First-principles data

At the optB86b-vdW level, B2 RuGa shows a spin moment of Ru of 0.00 μB. According to vdW-DF2, wurtzite cadmium selenide has a volume of 32.2 Å³/atom. As measured, it has a volume of 28.05 Å³/atom (diffraction). According to r²SCAN+D4, BaY2ZnO5 [Pnma] has a calculated least direct gap of 3.67 eV. At the GGA-PBE level, alpha-tin(II) sulfide shows a volume of 25.6 Å³/atom. In experiments on it, the volume is 24.31 Å³/atom (diffraction).